DFT results

According to PBEsol, the monoclinic HfWNi₄ (100) surface (space group C2/m, no. 12) (d_slab = 3.9 Å) has a computed band gap Eg of 0.00 eV. According to vdW-DF-C09, the FeB-type titanium monosilicide (100) surface (d_slab = 6.5 Å) has a computed band gap Eg of 0.00 eV. Experimentally, bulk TiSi (Pnma) has a band gap of 0 eV (metallic, no gap). At the PBE level, the orthorhombic TiRuO₄ (010) surface (space group Cmmm, no. 65) (d_slab = 10.0 Å) shows a computed band gap Eg of 0.00 eV. At the PBE0@PBE level, the monoclinic In₂GaPAs₂ (010) surface (space group Cm, no. 8) (d_slab = 6.2 Å) shows a computed band gap Eg of 1.70 eV. At the PBEsol+D3 level, a sheet of Janus SnSSe (space group P3m1) (2 layers) shows a computed band gap Eg of 0.71 eV. When SnSSe (alloy, P-3m1) is measured, the band gap is 1.59 eV (nanostructure, diffuse reflectance). According to PBE, the orthorhombic In₂AlP₂Sb (010) surface (space group Imm2, no. 44) (d_slab = 6.3 Å) has a computed band gap Eg of 0.00 eV. At the r²SCAN+D3(BJ)-ATM level, triclinic ZrGe₂Si₃O₁₂ (space group P1, no. 1) shows a computed band gap Eg of 5.13 eV. At the LAK level, the (100) surface of MgSiO3 (space group C2/m) (12.6 Å film) shows a computed band gap Eg of 5.31 eV. Experimentally, bulk MgSiO3 (enstatite, Pbca) has a band gap of 8.8 eV (300 K, normal-incidence specular reflectance). At the HSE06@PBE level, monoclinic ordered W₀.₅Mo₀.₅SSe (space group Pm, no. 6) shows a computed band gap Eg of 1.32 eV. As measured, W0.5Mo0.5SSe (alloy, P63/mmc) has an optical gap of 1.74 eV (nanostructure, UV-Vis absorbance). According to r2SCAN, rhombohedral ordered Ga₀.₅Al₁.₅O₃ (space group R3, no. 146) has a computed band gap Eg of 5.31 eV. Experimentally, Ga0.5Al1.5O3 (alloy, R-3c) has a band gap of 7.88 eV (film, XPS energy-loss onset). At the PBE level, monoclinic ordered Sc₀.₆In₀.₄N (space group C2/m, no. 12) shows a computed band gap Eg of 1.60 eV. According to WC, the L12 Zr₃Al (111) surface (d_slab = 5.1 Å) has a computed band gap Eg of 0.00 eV. In experiments on bulk Zr3Al (Pm-3m), the band gap is 0 eV (a metal, no gap).